Simulation summary

[PBE] cubic GaMn3 in Fm-3m, ε_biax = +0.5% in the (001) plane (remark: not the ground state): mean atomic volume = 11.9 A^3/atom
[CHGNet 0.3.0 (machine-learned potential)] Fe2NiRu in P4/mmm, uniaxial strain ∥ [001]: +3%: mean atomic volume = 12.3 A^3/atom
[PBEsol] AgAlCo2O4 in C2/m: mean atomic volume = 10.4 A^3/atom
[r2SCAN] ordered Ga0.5Al0.5As in Pm: mean atomic volume = 22.8 A^3/atom
[PET-MAD-S 1.6 (machine-learned potential)] ordered Cd0.25Zn0.75S0.75Se0.25 in Cm, ε_biax = -0.8% in the (001) plane: mean atomic volume = 21.6 A^3/atom
[r2SCAN] rock-salt CdO: mean atomic volume = 13.2 A^3/atom; vs expt.: volume 12.95 Å³/atom (diffraction)
[RPBE] rock-salt BrRb: mean atomic volume = 47.7 A^3/atom; vs expt.: volume 40.65 Å³/atom (diffraction)
[PBE] argutite (GeO2): mean atomic volume = 9.8 A^3/atom; vs expt.: volume 9.23 Å³/atom (diffraction)
[PBEsol] Ni3Fe in R-3m, at 9 GPa: mean atomic volume = 10.1 A^3/atom; vs expt.: Ni3Fe (Pm-3m) at ambient pressure: volume 11.14 Å³/atom (diffraction)
[PET-OMat-S (machine-learned potential)] ordered CoNiGe0.5Si1.5 in Pm, ε_biax = -1.5% in the (001) plane: mean atomic volume = 12.2 A^3/atom
[AM05] AgCuCl2 in P3m1, +1.2% biaxial strain in the (0001) plane: mean atomic volume = 22.7 A^3/atom
[MACE-MPA-0 (machine-learned potential)] AgCuHf4 in C2/m: mean atomic volume = 19.7 A^3/atom
[MS2] Pt in Fm-3m: mean atomic volume = 14.9 A^3/atom; vs expt.: volume 15.08 Å³/atom (diffraction)
[r2SCAN+D3(BJ)] Au2H8SiZn in P3m1: mean atomic volume = 13.5 A^3/atom
[MACE-MPA-0+D3(BJ) (machine-learned potential)] CdBiO2Cl in P21/m: mean atomic volume = 19.1 A^3/atom; vs expt.: volume 18.65 Å³/atom (293 K, diffraction)
[PBEsol] MgO3Zn2 in Cm: mean atomic volume = 11.9 A^3/atom